Compound & Theory & Result & expt. \\
\hline
cubic sodium chlorate & r2SCAN0 & lattice parameter a 6.499 Å & a = 6.58 Å (G0_1 (NaClO3 type), diffraction) \\
YAP (yttrium orthoaluminate) & r2SCAN+rVV10 & lattice parameter a 5.310 Å; b lattice parameter 7.362 Å; lattice constant c 5.171 Å & a = 5.33, b = 7.37, c = 5.18 Å (on the paper's own axes) \\